With r²SCAN, we obtain for NaTl2InBr4 in P2/m a crystallographic density D_x of 5.216 g/cm^3, an average distance from each atom to its closest neighbor of 3.173 angstrom, a unit-cell parameter a of 7.978 angstrom, a unit-cell edge length b of 4.560 angstrom, a length of lattice vector c of 8.013 angstrom and a lattice parameter β (conventional cell) of 108.9 °.
With r²SCAN, we obtain for Sr4Bi2O in I4/mmm a crystallographic density D_x of 5.880 g/cm^3, an average distance from each atom to its closest neighbor of 2.888 angstrom, a unit-cell parameter a of 5.023 angstrom, a length of lattice vector c of 17.56 angstrom and an average first-shell bond length around the Sr site of 2.652 angstrom. In experiments on it, a = 4.995 Å (single crystal, 298 K, single-crystal X-ray diffraction).
With r²SCAN, we obtain for La2PtZnSi2 in P-6m2 a crystallographic density D_x of 7.271 g/cm^3, an average distance from each atom to its closest neighbor of 2.701 angstrom, a unit-cell parameter a of 4.247 angstrom, a length of lattice vector c of 8.691 angstrom and a mean bond length between the Pt site and its 3 nearest neighbours of 2.452 angstrom.
With r²SCAN, we obtain for V3Au in Cmmm a crystallographic density D_x of 10.15 g/cm^3, an average distance from each atom to its closest neighbor of 2.572 angstrom, a unit-cell parameter a of 3.177 angstrom, a unit-cell edge length b of 4.239 angstrom, a length of lattice vector c of 8.497 angstrom and a mean bond length between the Au site and its 8 nearest neighbours of 2.705 angstrom.
Calculations on RbCsTl2BrCl3 in Pm with r²SCAN yield a crystallographic density D_x of 4.493 g/cm^3, an average distance from each atom to its closest neighbor of 3.276 angstrom, a unit-cell parameter a of 8.169 angstrom, a unit-cell edge length b of 4.747 angstrom, a length of lattice vector c of 8.216 angstrom and a lattice parameter β (conventional cell) of 109.3 °.
Calculations on NbWMo2Si8 in P4/mmm with r²SCAN yield a crystallographic density D_x of 7.018 g/cm^3, an average distance from each atom to its closest neighbor of 2.608 angstrom, a unit-cell parameter a of 3.217 angstrom, a length of lattice vector c of 15.85 angstrom and a mean bond length between the Nb site and its 10 nearest neighbours of 2.670 angstrom.
Calculations on Ga3BAs2Sb2 in Pmm2 with r²SCAN yield a crystallographic density D_x of 5.514 g/cm^3, an average distance from each atom to its closest neighbor of 2.417 angstrom, a unit-cell parameter a of 4.003 angstrom, a unit-cell edge length b of 4.005 angstrom, a length of lattice vector c of 11.52 angstrom and a mean bond length between the B site and its 4 nearest neighbours of 2.323 angstrom.
With r²SCAN, we obtain for K2SeO3 in P-3m1 a crystallographic density D_x of 2.975 g/cm^3, an average distance from each atom to its closest neighbor of 2.080 angstrom, a unit-cell parameter a of 6.146 angstrom, a length of lattice vector c of 7.000 angstrom and an average nearest-neighbor distance around Se (CN = 3) of 1.692 angstrom. Experimentally, K2SeO3 (phase not stated) has a density of 2.851 g/cm³.
With r²SCAN, we obtain for tin in P21/m a crystallographic density D_x of 5.398 g/cm^3, an average distance from each atom to its closest neighbor of 2.831 angstrom, a unit-cell parameter a of 7.396 angstrom, a unit-cell edge length b of 4.669 angstrom, a length of lattice vector c of 10.95 angstrom and a lattice parameter β (conventional cell) of 105.0 °. In the lab, Sn (phase not stated) shows a density of 7.3 g/cm³ (293 K, higher of two allotrope values).
With r²SCAN, we obtain for Y3NiCu2Al3 in P-62m a crystallographic density D_x of 5.250 g/cm^3, an average distance from each atom to its closest neighbor of 2.711 angstrom, a unit-cell parameter a of 6.983 angstrom, a length of lattice vector c of 3.995 angstrom and a mean bond length between the Cu site and its 9 nearest neighbours of 2.858 angstrom.
With r²SCAN, we obtain for La6SnPbO4 in Cmmm a crystallographic density D_x of 7.098 g/cm^3, an average distance from each atom to its closest neighbor of 2.608 angstrom, a unit-cell parameter a of 6.833 angstrom, a unit-cell edge length b of 12.26 angstrom, a length of lattice vector c of 6.834 angstrom and an average nearest-neighbor distance around Sn (CN = 22) of 3.899 angstrom.
Calculations on GaAl3 in Cmmm with r²SCAN yield a crystallographic density D_x of 3.875 g/cm^3, an average distance from each atom to its closest neighbor of 2.831 angstrom, a unit-cell parameter a of 5.715 angstrom, a unit-cell edge length b of 7.959 angstrom, a length of lattice vector c of 2.839 angstrom and a mean bond length between the Ga site and its 12 nearest neighbours of 2.837 angstrom.
With r²SCAN, we obtain for Zn3CdS4 in P63mc a crystallographic density D_x of 4.333 g/cm^3, an average distance from each atom to its closest neighbor of 2.363 angstrom, a unit-cell parameter a of 7.783 angstrom, a length of lattice vector c of 6.383 angstrom, an average nearest-neighbor distance around Cd (CN = 4) of 2.521 angstrom and an average nearest-neighbor distance around Zn (CN = 4) of 2.345 angstrom.
Calculations on LaPdGeO in P4/nmm with r²SCAN yield a crystallographic density D_x of 7.645 g/cm^3, an average distance from each atom to its closest neighbor of 2.177 angstrom, a unit-cell parameter a of 4.193 angstrom, a length of lattice vector c of 8.251 angstrom and an average first-shell bond length around the O site of 1.963 angstrom.
Calculations on TiTa3 in Cmcm with r²SCAN yield a crystallographic density D_x of 13.79 g/cm^3, an average distance from each atom to its closest neighbor of 2.825 angstrom, a unit-cell parameter a of 6.593 angstrom, a unit-cell edge length b of 9.310 angstrom, a length of lattice vector c of 4.635 angstrom and an average first-shell bond length around the Ta site of 3.022 angstrom.
With GGA-PBEsol, we obtain for DyZr2N3 in P-3m1 a crystallographic density D_x of 8.640 g/cm^3, an average distance from each atom to its closest neighbor of 2.288 angstrom, a unit-cell parameter a of 3.259 angstrom, a length of lattice vector c of 8.087 angstrom and a mean bond length between the Dy site and its 6 nearest neighbours of 2.391 angstrom.
With r²SCAN, we obtain for ZnSe in Fm-3m (+2% biaxial strain in the (001) plane) a crystallographic density D_x of 6.237 g/cm^3, an average distance from each atom to its closest neighbor of 2.614 angstrom, a minimum first-shell coordination distance d_min of Se of 2.614 angstrom, a maximum first-shell bond length around selenium of 2.711 angstrom and a relative change in the (001) interplanar spacing of -1.653 %. Experiment gives unstrained ZnSe (F-43m) a density of 5.26 g/cm³ (300 K).
Calculations on ordered ZnS0.75Se0.25 in Amm2 with r²SCAN yield a crystallographic density D_x of 4.458 g/cm^3, an average distance from each atom to its closest neighbor of 2.347 angstrom, a unit-cell parameter a of 3.860 angstrom, a unit-cell edge length b of 7.721 angstrom, a length of lattice vector c of 10.91 angstrom and a mean bond length between the Zn site and its 4 nearest neighbours of 2.364 angstrom.
Calculations on NbRu2Mn in Fm-3m with r²SCAN yield a crystallographic density D_x of 9.844 g/cm^3, an average distance from each atom to its closest neighbor of 2.676 angstrom and an average nearest-neighbor distance around Mn (CN = 8) of 2.676 angstrom.
Calculations on 4H-GeC in P63mc with r²SCAN yield a crystallographic density D_x of 5.891 g/cm^3, an average distance from each atom to its closest neighbor of 1.977 angstrom, a unit-cell parameter a of 3.227 angstrom, a length of lattice vector c of 10.58 angstrom and a mean bond length between the Ge site and its 4 nearest neighbours of 1.979 angstrom.
Calculations on ordered CuS0.5Te0.5 in R3m with r²SCAN yield a crystallographic density D_x of 5.758 g/cm^3, an average distance from each atom to its closest neighbor of 2.295 angstrom, a unit-cell parameter a of 3.813 angstrom, a length of lattice vector c of 19.70 angstrom and a mean bond length between the Cu site and its 4 nearest neighbours of 2.396 angstrom.
Calculations on CaNiRuGe2 in I-4m2 with r²SCAN yield a crystallographic density D_x of 6.695 g/cm^3, an average distance from each atom to its closest neighbor of 2.546 angstrom, a unit-cell parameter a of 4.032 angstrom, a length of lattice vector c of 10.53 angstrom and a mean bond length between the Ni site and its 4 nearest neighbours of 2.395 angstrom.
Calculations on Pb4Te4SeS in P2/m with r2SCAN+rVV10 yield a crystallographic density D_x of 7.768 g/cm^3, an average distance from each atom to its closest neighbor of 3.022 angstrom, a unit-cell parameter a of 7.449 angstrom, a unit-cell edge length b of 4.339 angstrom, a length of lattice vector c of 9.656 angstrom and a lattice parameter β (conventional cell) of 96.59 °.
With r²SCAN, we obtain for La2Mn2O3S2 in I4/mmm (remark: not the ground state) a crystallographic density D_x of 5.404 g/cm^3, an average distance from each atom to its closest neighbor of 2.346 angstrom, a unit-cell parameter a of 4.115 angstrom, a length of lattice vector c of 18.14 angstrom and a mean bond length between the Mn site and its 2 nearest neighbours of 2.058 angstrom.
With GGA-PBEsol, we obtain for Sn4Ge7C in P3m1 a crystallographic density D_x of 5.606 g/cm^3, an average distance from each atom to its closest neighbor of 2.449 angstrom, a unit-cell parameter a of 4.061 angstrom, a length of lattice vector c of 20.64 angstrom and a mean bond length between the C site and its 4 nearest neighbours of 2.285 angstrom.
With r²SCAN, we obtain for Re2CoSn3 in Cmmm a crystallographic density D_x of 11.35 g/cm^3, an average distance from each atom to its closest neighbor of 2.659 angstrom, a unit-cell parameter a of 5.282 angstrom, a unit-cell edge length b of 9.730 angstrom, a length of lattice vector c of 4.485 angstrom and a mean bond length between the Re site and its 10 nearest neighbours of 2.742 angstrom.
With r²SCAN, we obtain for Mg2Hg3STe4 in R3m a crystallographic density D_x of 6.030 g/cm^3, an average distance from each atom to its closest neighbor of 2.735 angstrom, a unit-cell parameter a of 4.540 angstrom, a length of lattice vector c of 55.20 angstrom and an average first-shell bond length around the Hg site of 2.758 angstrom.
Calculations on InGa5Sb6 in P3m1 with r²SCAN yield a crystallographic density D_x of 5.534 g/cm^3, an average distance from each atom to its closest neighbor of 2.674 angstrom, a unit-cell parameter a of 4.369 angstrom, a length of lattice vector c of 21.68 angstrom and a mean bond length between the Sb site and its 4 nearest neighbours of 2.688 angstrom.
With r²SCAN, we obtain for ordered HgS0.5Se0.5 in I-42d a crystallographic density D_x of 7.666 g/cm^3, a unit-cell parameter a of 6.057 angstrom and a mean bond length between the Hg site and its 4 nearest neighbours of 2.623 angstrom.
Calculations on TaNO in I41md with r²SCAN yield a crystallographic density D_x of 8.929 g/cm^3, an average distance from each atom to its closest neighbor of 1.950 angstrom, a unit-cell parameter a of 3.908 angstrom, a length of lattice vector c of 10.28 angstrom and a mean bond length between the Ta site and its 5 nearest neighbours of 1.996 angstrom.
With GGA-PBEsol, we obtain for hexagonal Gd2O2S in P-3m1 a crystallographic density D_x of 7.551 g/cm^3, an average distance from each atom to its closest neighbor of 2.402 angstrom, a unit-cell parameter a of 3.818 angstrom, a length of lattice vector c of 6.595 angstrom and a mean bond length between the Gd site and its 4 nearest neighbours of 2.287 angstrom. In experiments on Gd2O2S (P-3m1), the density is 7.3 g/cm³ (Tb-activated phosphor) and a = 3.851, c = 6.664 Å (diffraction).
Calculations on SbPTeSe2 in Cm with r2SCAN+D3(BJ) yield a crystallographic density D_x of 5.288 g/cm^3, an average distance from each atom to its closest neighbor of 2.540 angstrom, a unit-cell parameter a of 14.09 angstrom, a unit-cell edge length b of 3.910 angstrom, a length of lattice vector c of 10.06 angstrom and a lattice parameter β (conventional cell) of 96.34 °.